DFT results

When HgIn₂Se₃ [P3m1, trigonal] is calculated with r2SCAN+rVV10, the formation enthalpy is -0.43 eV atom⁻¹.
When MnPd₂Cd [I4/mmm, tetragonal] is calculated with r2SCAN, the formation enthalpy is -0.47 eV atom⁻¹.
When double perovskite Sr₂FeWO₆ is calculated with r2SCAN, the formation enthalpy is -2.67 eV atom⁻¹.
Experimentally, LaCoO3 (R-3c) has a formation enthalpy of -1232 kJ/mol (powder, 298.15 K, acid solution calorimetry). We ran r2SCAN on LaCoO3 [P-1] and found that its formation enthalpy is -2.55 eV atom⁻¹.
When AgCdInS₃ [Cm, monoclinic] is calculated with r2SCAN+rVV10, the formation enthalpy is -0.61 eV atom⁻¹.
When PdAu₆ [R3̄m, rhombohedral] is calculated with r2SCAN, the formation enthalpy is -0.03 eV atom⁻¹.
When CsAgTe₂ [C2/m, monoclinic] is calculated with r2SCAN, the formation enthalpy is -0.62 eV atom⁻¹.
When ordered Cd₀.₅Zn₀.₅Se₀.₅S₀.₅ [R3m, rhombohedral] is calculated with HSE06+D3, the formation enthalpy is -0.75 eV atom⁻¹.
When CaPtBi₂ [P4/nmm, tetragonal] is calculated with r2SCAN+rVV10, the formation enthalpy is -0.60 eV atom⁻¹.
We ran r2SCAN on HfMnGe [Pnma, orthorhombic] and found that its formation enthalpy is -0.62 eV atom⁻¹.
We ran r2SCAN on Pu2Cu7 [Cmcm] and found that its formation enthalpy is -0.07 eV atom⁻¹.
We ran r2SCAN on ordered FeGa₀.₂Al₀.₈ [Pmmm, orthorhombic] and found that its formation enthalpy is -0.19 eV atom⁻¹.
When Li₃Mn₃Ti₂O₁₀ [P1̄, triclinic] is calculated with r2SCAN+U, the formation enthalpy is -2.50 eV atom⁻¹.
When InWO₄ [P1̄, triclinic] is calculated with r2SCAN, the formation enthalpy is -2.04 eV atom⁻¹.
We ran r2SCAN+rVV10 on La3GaO [Pm-3m] and found that its formation enthalpy is -1.55 eV atom⁻¹.
When HfOsGe [P6̄2m, hexagonal] is calculated with r2SCAN, the formation enthalpy is -0.64 eV atom⁻¹.
When Co₂Ni₁₃ [P1̄, triclinic] is calculated with PBEsol, the formation enthalpy is 0.00 eV atom⁻¹.
We ran r2SCAN on NbSiO₄ [Amm2, orthorhombic] and found that its formation enthalpy is -2.81 eV atom⁻¹.
We ran r2SCAN on W54C [P4/mmm] (no spin) and found that its formation enthalpy is 0.04 eV atom⁻¹.
When NiGa2O4 [Imma] is calculated with r2SCAN+U+rVV10, the formation enthalpy is -1.95 eV atom⁻¹.
When HoNi₂Al₅ [Immm, orthorhombic] is calculated with r2SCAN, the formation enthalpy is -0.60 eV atom⁻¹.
We ran r2SCAN on Cr2P5O16 [P2/c] and found that its formation enthalpy is -2.31 eV atom⁻¹.
When Na₂Ir₂O₇ [Imma, orthorhombic] is calculated with r2SCAN, the formation enthalpy is -1.07 eV atom⁻¹.
We ran r2SCAN on ZrTiMn4 [C2/m] and found that its formation enthalpy is -0.14 eV atom⁻¹.